At the r2SCAN level, AgGeO(AsO4) (space group C2/c, monoclinic) shows a vibrational free energy (50 K) of 70 meV/atom, a vibrational free energy (100 K) of 68 meV/atom, a vibrational free energy (200 K) of 58 meV/atom, a vibrational free energy (298 K) of 41 meV/atom, a vibrational free energy (600 K) of -47 meV/atom and a vibrational free energy (1000 K) of -219 meV/atom. At the r2SCAN level, La3Pd4Ge4 (space group Immm, orthorhombic) shows a resistivity rise at 300 K of 0.34 % per K, a resistivity at 77 K of 17 μΩ cm, a resistivity of 8nm wire along best of three axes at 300 K of 74 μΩ cm, a current weighted mean free path at 300 K of 2.6 nm, a Drude lifetime at 300 K of 5.0 fs and an electronic thermal conductivity by Wiedemann Franz at 300 K of 8.8 W/(m K). According to r2SCAN, MgPd5Zn2 (space group I4/mmm, tetragonal) has a highest phonon energy of 32 meV. At the r2SCAN level, ZnBeGe2N4 (space group I-4, tetragonal) shows a strongest infrared line of 615 cm-1, a strongest infrared line's intensity of 3027 km/mol, a total infrared intensity of 7472 km/mol and a highest polar longitudinal frequency of 863 cm-1. According to r2SCAN, A15 V3Ir (space group Pm-3n) has a rms displacement along one axis at 298 K (V) of 0.058 Å and a rms displacement along one axis at 298 K (Ir) of 0.051 Å. According to r2SCAN, PZT 50/50 (Pb2ZrTiO6) (space group P4mm, tetragonal) has a strongest Raman line of 52 cm-1, a strongest Raman line percent of area of 28, a strongest Raman line efficiency of 880 ×10⁻⁹ per cm per sr, a total Raman efficiency of 3200 ×10⁻⁹ per cm per sr and a mean electronic permittivity of 5.77. Experimentally, PbZr0.5Ti0.5O3 (perovskite, P4mm) has an electronic permittivity of 5.64 (film, spectroscopic ellipsometry). At the r2SCAN+rVV10 level, Ga2SeS2 (space group I41md, tetragonal) (evaluated at temperature T = 600 K) shows a frequency below which heat is carried in 100 nm grains (50%) of 40 cm-1 and a frequency below which heat is carried in 100 nm grains (90%) of 189 cm-1. At the HSE06 level, Ag2P2O5F2 (space group C2/c, monoclinic) shows an electronic permittivity of 2.70, a refractive index of 1.64, a birefringence of 0.075, a reflectance below the gap of 0.059 and an electronic polarisability of 12.4 Å³ per formula unit. At the r2SCAN level, pyrochlore lutetium stannate (evaluated at temperature T = 300 K) shows a frequency below which heat is carried (50%) of 48 cm-1 and a frequency below which heat is carried (90%) of 265 cm-1. At the r2SCAN level, SrPdAsO6 (space group P312, trigonal) shows a mean phonon frequency of 371 cm-1, a Debye temperature of the mean phonon frequency of 712 K, a widest phonon gap of 92 cm-1, a zero point energy of 69.0 meV/atom and an isochoric specific heat at 298 K of 0.460 J/(g K). At the r2SCAN+U level, lithium iron(III) pyrophosphate (LiFeP2O7) (space group P21, monoclinic) (evaluated at temperature T = 300 K) shows a median free path (heat carriers) of 39 nm, a median speed (heat carriers) of 3.4 km/s and a median lifetime (heat carriers) of 11 ps. According to r2SCAN, ruarsite (RuAsS) (space group P21/c) has a highest polar longitudinal frequency of 444 cm-1. At the r2SCAN + spin-orbit coupling level, electrons in Pd3Pb2S2 (space group R-3m) (remark: The undoped crystal's own electrons and holes change the coefficient by 10 μV/K or more up to 10²⁰ per cm³ at 300 K, up to 10²¹ at 600 K and up to 10²¹ at 900 K, and the second set's often at heavier doping and lower temperature too. Those values hang on the overlap, and on giving electrons and holes the same relaxation time. r2SCAN can close a real gap) shows a Seebeck coefficient at 300 K (doping 1e+18 per cm³) of -19 μV/K, a Seebeck coefficient at 300 K (doping 1e+19 per cm³) of -20 μV/K, a Seebeck coefficient at 300 K (doping 1e+20 per cm³) of -24 μV/K and a Seebeck coefficient at 300 K (doping 1e+21 per cm³) of -42 μV/K. According to r2SCAN + spin-orbit coupling, hole carriers in lithium hexafluorostannate (Li2SnF6) (space group P42/mnm, tetragonal) has a highest power factor over relaxation time (300 K) of 6.1 ×10¹⁰ W/(m K² s), a highest power factor over relaxation time (600 K) of 13 ×10¹⁰ W/(m K² s) and a highest power factor over relaxation time (900 K) of 16 ×10¹⁰ W/(m K² s). At the r2SCAN+U level, Y2Be2FeSi2O10 (space group P21/c, monoclinic) shows a rms displacement along one axis at 0 K (Y) of 0.035 Å, a rms displacement along one axis at 0 K (Be) of 0.057 Å, a rms displacement along one axis at 0 K (Fe) of 0.041 Å, a rms displacement along one axis at 0 K (Si) of 0.039 Å and a rms displacement along one axis at 0 K (O) of 0.053 Å. According to r2SCAN, zirconium diselenide (ZrSe2) (space group P21/m, monoclinic) has a nearest neighbours (Zr–Se) of 2.68 Å.